{"compound": "lanthanum yttrium aluminum oxide La2YAl3O9", "space_group": "No. 164", "method": "WC", "hole mass (harmonic mean over directions) [m_e]": 0.839}
{"compound": "(100)-oriented In3P2As surface", "space_group": "No. 44", "system": "4.2 Å film", "method": "GGA-PBE", "remark": "doubtful: it includes the strain energy of another functional's geometry", "surface energy [J/m²]": 0.46}
{"compound": "rhodium telluride RhTe2", "space_group": "No. 58", "system": "(100) slab, 8.1 Å film", "method": "revPBE", "calculated band gap [eV]": 0.00, "measured": "bulk RhTe2 (Pa-3): band gap 0 eV (a metal, no gap)"}
{"compound": "(111)-oriented vacancy-ordered double perovskite Rb2TeCl6 surface", "system": "6.1 Å film", "method": "DFT-LDA", "electron affinity [eV]": 3.73}
{"compound": "lithium gallium telluride LiGaTe2", "space_group": "No. 160", "system": "gallium-site titanium (TiGa), 1 in 7", "method": "GGA-PBE", "density of states within about 0.4 eV of the Fermi level [states/eV per atom]": 0.165, "spin polarisation near the Fermi level [%]": 47.09, "net spin moment of the cell [μB]": 0.916, "largest spin moment on one atom [μB]": 0.901}
{"compound": "(111)-oriented L12 PtAu3 surface", "space_group": "No. 221", "system": "9.3 Å film", "method": "DFT-LDA", "remark": "doubtful", "density of states within about 0.2 eV of the Fermi level [states/eV per atom]": 0.498}
{"compound": "ordered W0.25Mo0.75S0.5Se1.5", "space_group": "No. 8", "method": "SCAN", "calculated widest gap near the Fermi level [eV]": 0.962, "calculated gap between filled and empty levels [eV]": 0.962}
{"compound": "gupeiite (Fe3Si)", "system": "(110) slab, 5.9 Å film", "method": "GGA-PBEsol", "magnetic moment [μB per atom]": 1.50}
{"compound": "Al", "space_group": "Fm-3m", "system": "(001) surface, 10.0 Å film", "method": "r2SCAN+D3(BJ)", "surface energy [J/m²]": 1.34, "measured": "Al (Fm-3m): mean surface energy 0.98 J/m² (crystal-vapor)"}
{"compound": "Al6As5P", "space_group": "No. 157", "method": "GFN1-xTB (tight binding)", "volume [Å³ per atom]": 21.6}
{"compound": "Ti2HfCN2", "space_group": "No. 156", "method": "r²SCAN", "lattice constant a [Å]": 3.103, "lattice constant c [Å]": 7.541}
{"compound": "(11-20)-oriented ordered InP0.5Sb0.5 surface", "space_group": "No. 160", "system": "6.6 Å film", "method": "RPBE", "ionization energy [eV]": 4.63}
{"compound": "AgCu4Al5 intermetallic", "space_group": "No. 12", "method": "GGA-PBEsol", "density of states within about 0.4 eV of the Fermi level [states/eV per atom]": 0.209}
{"compound": "molybdenum rhenium sulfide MoReS4", "space_group": "No. 8", "system": "ultrathin sheet, 1 layer", "method": "optB88-vdW", "density of states within about 0.2 eV of the Fermi level [states/eV per atom]": 0.559}
{"compound": "ordered In0.5Ga0.5AlO3", "space_group": "No. 146", "system": "neutral indium on the aluminum site (InAl) (site 2 of 2), 40-atom cell, from the pure elements", "method": "GGA-PBE", "formation energy [eV]": 4.19}
{"compound": "Cd2ZnTe3", "space_group": "P3m1", "system": "(11-20) surface, 4.6 Å film", "method": "DFT-LDA", "electron affinity [eV]": 3.48}
{"compound": "molybdenum phosphide MoP2", "space_group": "No. 12", "system": "(100) slab, 7.4 Å film", "method": "GGA-PBE", "density of states within about 0.2 eV of the Fermi level [states/eV per atom]": 0.472}
{"compound": "scandium indium aluminum nitride ScInAlN3", "space_group": "No. 156", "system": "(11-20) slab, 9.4 Å film", "method": "PW91", "electron affinity [eV]": 3.99}
{"compound": "ordered In0.5Ga0.5S0.5Se0.5", "space_group": "No. 156", "system": "ultrathin sheet, 1 layer", "method": "optB88-vdW", "remark": "doubtful", "ionization energy [eV]": 5.99}
{"compound": "AuCuSn2", "space_group": "P-3m1", "system": "(11-20) surface, 4.3 Å film", "method": "GGA-PBE", "density of states within about 0.2 eV of the Fermi level [states/eV per atom]": 0.601}
{"compound": "yttrium aluminum phosphide YAl3P4", "space_group": "No. 8", "method": "GGA-PBE", "mean distance from P to its 2 nearest neighbours [Å]": 2.410}
{"compound": "body-centered tetragonal ZnO", "method": "PBE0@PBE", "calculated band gap [eV]": 3.41, "measured": "ZnO (adamantine, P63mc): band gap 3.3 eV (300 K)"}
{"compound": "lutetium aluminum oxide LuAlO3", "space_group": "No. 161", "method": "r²SCAN", "volume [Å³ per atom]": 10.0}
{"compound": "TiP-type HfP", "space_group": "No. 194", "system": "neutral vacant hafnium site (VHf), 32-atom cell", "method": "r2SCAN+D3(BJ)-ATM+SOC", "density of states within about 0.4 eV of the Fermi level [states/eV per atom]": 0.308}
{"compound": "La3Y", "space_group": "P63/mmc", "system": "(0001) surface, 6.0 Å film", "method": "PET-OMAD-S (machine-learned potential)", "surface energy [J/m²]": 0.54}
{"compound": "InOCl", "space_group": "No. 59", "system": "ultrathin sheet, 1 layer", "method": "HSE", "ionization energy [eV]": 8.72}
{"compound": "ordered Zr0.5Ti0.5Se2", "system": "selenium-site antimony (SbSe) (next to 2 Ti and 1 Zr) in a sheet, 1 in 24", "method": "r²SCAN", "calculated gap between filled and empty levels [eV]": 0.000}
{"compound": "r-BN", "system": "ultrathin sheet, 2 layers", "method": "rev-vdW-DF2", "cleavage energy [J/m²]": 0.39}
{"compound": "Sn4GeC3", "space_group": "No. 215", "method": "PET-OMAD-S (machine-learned potential)", "bulk modulus [GPa]": 99}
{"compound": "ordered Hf0.2Zr0.4Ti0.4N", "space_group": "No. 12", "system": "zirconium-site tantalum (TaZr), 25% Ta", "method": "GGA-PBE", "lattice constant a [Å]": 9.917, "lattice constant b [Å]": 4.448, "lattice constant c [Å]": 7.018, "mean distance from the doped site to its 6 nearest neighbours [Å]": 2.208, "change in volume per atom [%]": -1.385}
{"compound": "Mg2Zn intermetallic", "space_group": "No. 12", "system": "(001) slab, 7.1 Å film", "method": "DFT-LDA", "work function [eV]": 3.27}
{"compound": "trigonal Cs3Sb2Br9", "space_group": "No. 164", "system": "antimony-site tin (SnSb), 1 in 4", "method": "r²SCAN", "remark": "doubtful", "net spin moment of the cell [μB]": 0.996, "largest spin moment on one atom [μB]": 0.198}